Q: What does rSCAN give for Al7Cu4Co (Cmm2)?
A: The density of states within about 0.4 eV of the Fermi level is 0.371 states/eV per atom.

Q: What does PET-OMat-S (machine-learned potential) give for CdTl2Te2 (P2_1/m)?
A: The volume is 38.0 Å³ per atom.

Q: What does HLE16 give for Al2SeS (P2/m)?
A: The hole mass (harmonic mean over directions) is 1.237 m_e.

Task: estimate the B1WC result for LuLaO3 (Imma).
Answer: calculated band gap 5.07 eV
Experimentally, LuLaO3 (Pnma) has an optical gap of 5.6 eV (at an unstated temperature, on a single crystal).